Calculated properties

Formula	Space group	Case	Method	Remark	Result	expt.
monoclinic Y3ScGa2Se6	Cm	-	HSE06	-	volume 24.3 Å³/atom	-
orthorhombic ordered Al0.625Ga0.375N	C222	-	LDA	-	hole mass (harmonic mean over directions) 0.740 m_e	-
orthorhombic GaNbO4	Cmmm	-	RPA@r2SCAN	-	formation energy -2.46 eV/atom	-
rhombohedral V3Cr3Ge2	R32	-	MS1	-	calculated band gap 0.00 eV	-
trigonal Ga2Al4P5As	P3m1	-	PET-OMAD-S (machine-learned potential)	-	volume 20.7 Å³/atom	-
tetragonal MnCoAl2	P4/mmm	-	r²SCAN	-	magnetic moment 0.89 μB/atom	-
rhombohedral TaSn2S6	R-3	[11-20], [0001] shear strain component = +1.5%	rVV10	-	density of states within about 0.2 eV of the Fermi level 0.256 states/eV per atom; energy relative to the unstrained cell 0.151 meV/atom; shear stress 0.135 GPa	-
cubic Cs2NaFeF6	Fm-3m	-	TPSS	-	volume 17.2 Å³/atom	volume 16.68 Å³/atom (diffraction)
Bi2Si2O7	C2/m	+1% biaxial strain in the (001) plane	evGW0@r2SCAN	-	calculated band gap 3.91 eV	-
triclinic CrPt4	P-1	-	PET-OMat-S (machine-learned potential)	-	volume 15.0 Å³/atom	-
tetragonal HfTiMoPd	P4mm	-	mBEEF	-	density of states within about 0.2 eV of the Fermi level 0.620 states/eV per atom; mean Fermi velocity 3.816 10⁵ m/s	-
La4RhAu2In	R-3m	-	r²SCAN	-	formation energy -0.78 eV/atom	-
FeMn3Ni3	R3m	-1.6% uniaxial strain along [0001]	PET-MAD-S 1.6 (machine-learned potential)	-	volume 10.2 Å³/atom	-
tetragonal NpIr2Ge2	I4/mmm	-	SevenNet-l3i5 (machine-learned potential)	-	lowest optical phonon at the zone centre (negative if imaginary) 16.21 cm⁻¹	-
trigonal Cd5ZnS3Se3	P3m1	-0.75% biaxial strain parallel to (10-10)	TPSS	-	hole mass (harmonic mean over directions) 0.298 m_e	-
trigonal LaPtSbO6	P312	-2.4% biaxial strain parallel to (10-10)	r²SCAN	-	energy relative to the unstrained cell 10.39 meV/atom; mean in-plane stress, positive in tension -4.729 GPa	-
cubic Al	Ia-3	-	r²SCAN	-	volume 23.6 Å³/atom	Al (Fm-3m): volume 16.41 Å³/atom (diffraction)
LiZrPtIn	P4/nmm	-	r²SCAN	-	density of states within about 0.2 eV of the Fermi level 0.163 states/eV per atom	-
K3ClBr2	P-3m1	-	HSE06	-	calculated band gap 5.62 eV	-
orthorhombic ordered SnSe0.5Te0.5	Pmn21	+2.4% [100] uniaxial strain, lateral dimensions fixed	TASK	-	electron effective mass 0.24 m_e	-
orthorhombic NiAg8In5	Amm2	-	r²SCAN	-	longest distance from Ni to its first shell of neighbours 3.110 Å	-
tetragonal ordered PtS0.5Se0.5	P-4m2	-	GAM	-	formation energy -0.25 eV/atom	-
tetragonal BaCu2S2	I4/mmm	+1.5% [110] uniaxial strain, lateral dimensions fixed	vdW-DF-cx	without LO-TO splitting	highest zone-center phonon 292 cm-1	-
rhombohedral C3H12TlN	R3m	pressurized to 3 GPa	evGW@r2SCAN	-	calculated smallest direct gap 7.706 eV	-
rhombohedral ordered Ga0.375Al0.625P0.125As0.875	R3m	fixed In3Al5PAs7 cell	r²SCAN	-	hole mass (harmonic mean over directions) 0.194 m_e	-
Hf2VS2Se4	Cm	+2% biaxial strain in the (001) plane	PBEsol+DMFT	-	largest lasting moment of a d shell in the paramagnet 1.268 μB; largest instantaneous moment of a d shell 2.021 μB; mass enhancement of the quasiparticles 2.264	-
CoIrHf3Si4	Cm	-	rMS-RPBEl	-	density of states within about 0.2 eV of the Fermi level 0.506 states/eV per atom	-
tetragonal ordered PbS0.4Se0.2Te0.4	I4mm	pressurized to 6 GPa	GW (G0W0@HSE06)	doubtful	calculated smallest direct gap 0.319 eV	-
orthorhombic La2Cu2O5	Pbam	-	WC	-	density of states within about 0.4 eV of the Fermi level 0.246 states/eV per atom	-
orthorhombic LaTiO3	-	[010], [001] shear strain component = +6.75%	PBEsol	-	density of states within about 0.4 eV of the Fermi level 0.442 states/eV per atom; energy relative to the unstrained cell 12.37 meV/atom; shear stress 4.944 GPa	-
Ba2AuIn7	P-4m2	-	PET-OMAD-S (machine-learned potential)	-	volume 28.2 Å³/atom	-
orthorhombic Sc4P2SbAsO16	Immm	-	PBEsol	-	onset of strong absorption (10 per μm) 4.488 eV; reflectance at 589 nm 15.35 %; refractive index at 589 nm 2.285; extinction coefficient at 589 nm 0.078; refractive index at 193 nm 2.266; extinction coefficient at 193 nm 0.818	-